First-principles data

Compound	Space group	Case	experiment	Theory	Remark	Result
Ca1 P4	P2_1/c, #14	-	-	DFT (PBEsol)	doubtful	orientationally averaged electronic relative permittivity εr,∞ 9.598; orientation-averaged phonon thermal conductivity at 300 K 3.613 W/m·K; average κL at 300 K (isotopically pure) 3.623 W/m·K; mean long-wavelength refractive index 3.098
Co1 F6 Zr1	R-3, #148	at 3 GPa	Co1 F6 Zr1 (Fm-3m) at ambient pressure: volume 15.93 Å³/atom (diffraction)	HISS	-	cell volume per atom 13 Å³ per atom
Pb3 Se2 Te2 Zn1	R-3m, #166	-	-	BEEF-vdW	doubtful: it includes the strain energy of another functional's geometry	ΔEf -0.4 eV atom⁻¹
Hf1 Pd2 Si4 Ta3	Cm, #8	-	-	DFT (PBEsol)	-	ΔEf -0.7 eV atom⁻¹